With SevenNet-l3i5 (machine-learned potential), we obtain for orthorhombic ordered Ta0.25Nb0.75Al3 (Pmmm, orthorhombic) a bulk modulus of 133 GPa. Calculations on the (001) facet of rutile (titanium dioxide) (8.9 Å thick) with HSE06 yield a theoretical smallest direct gap of 4.042 eV. When bulk TiO2 (rutile, P42/mnm) is measured, the smallest direct gap is 3.2 eV. Calculations on hexagonal ZrWN2 (P-6, hexagonal) with PBE (remark: doubtful: it includes the strain energy of another functional's geometry) yield a formation energy of -1.1 eV per atom. With PBE+D3(BJ), we obtain for hexagonal ordered GaTe0.5Se0.5 (P-6m2, hexagonal) a lattice constant a of 3.935 Å, a lattice constant c of 16.21 Å, a density of 5.288 g/cm³, a mean distance to the nearest neighbour of 2.516 Å and a mean distance from Te to its 3 nearest neighbours of 2.641 Å. With PBE, we obtain for trigonal ScFeGe (P31m, trigonal) a density of states within about 0.4 eV of the Fermi level of 0.944 states/eV per atom, a spin polarisation near the Fermi level of -43.86 % and a largest spin moment on one atom of 1.978 μB. In experiments on ScFeGe (hexagonal Fe2P-type, P-62m), the ordered moment is 0.53 μB (single crystal, for Fe, 4 K, single-crystal neutron diffraction). With PBE, we obtain for the (010) facet of orthorhombic nickel germanide (5.2 Å thick) a work function of 4.5 eV. Calculations on a Sn-for-Sb substitution (site 2 of 3) in a sheet of BiSb3S3Te3 (1 out of 6) with HSE06 (remark: doubtful) yield a theoretical widest gap near the Fermi level of 0.502 eV, a net spin moment of the cell of 0.000 μB and a largest spin moment on one atom of 0.000 μB. With r2SCAN+rVV10, we obtain for Si substituting for As (site 5 of 6) in In2AlAs3 (P3m1) (1 in 24) (remark: doubtful: it includes the strain energy of another functional's geometry) a substitution energy of 1.7 eV. Calculations on InGa3N4 (P-43m) with PET-MAD-S 1.6 (machine-learned potential) yield a bulk modulus of 175 GPa. With PBEsol, we obtain for the (010) facet of monoclinic In2Hf2O7 (C2/m, monoclinic) (13.5 Å thick) a mean distance to the nearest neighbour of 1.982 Å, a distance between the film's outermost nuclei of 12.65 Å and a shortest distance between two atoms of 1.912 Å. Calculations on Pd2Ni3 (Immm) with MEAM (force field) yield a volume of 13 Å³ per atom. With PBEsol, we obtain for the (11-20) facet of wurtzite zinc sulphide (7.7 Å thick) an ionization energy of 6.3 eV. Experimentally, ZnS (phase not stated) has an ionisation energy of 7.5 eV.